In the lab, HgO2 (Pbca) shows a volume of 14.62 Å³/atom (diffraction).
Task: estimate the rev-vdW-DF2 result for HgO2 (C2/m).
Answer: cell volume per atom 15.8 Å^3/atom

Task: estimate the DFT-PBEsol result for Th2GeP (No. 166).
Answer: cell volume per atom 25.9 Å^3/atom